Calculations on NaBa2Cu3S5 (C2/m, #12) with PBE+D3 yield a length of lattice vector a of 16.339 Å, a unit cell dimension b of 5.447 Å, a length of lattice vector c of 10.287 Å and a unit cell parameter beta of 98.44 deg.
Calculations on Yb2Ti2O7 (Fd-3m, #227) with vdW-DF2 yield a length of lattice vector a of 10.276 Å. As measured, it has a = 10.03 Å (pyrochlore).
With PBE, we obtain for Ba2B10O17 (P-1, #2) (remark: it relaxed far from the starting structure) a length of lattice vector a of 6.806 Å, a length of lattice vector c of 10.293 Å, an α of 75.16 deg, a unit cell parameter beta of 82.48 deg and an angle between the a and b axes of 72.11 deg.
With revPBE+D3, we obtain for argyrodite-type Ag7AsS6 a length of lattice vector a of 10.284 Å. In experiments on Ag7AsS6 (P213), a = 10.475 Å (diffraction).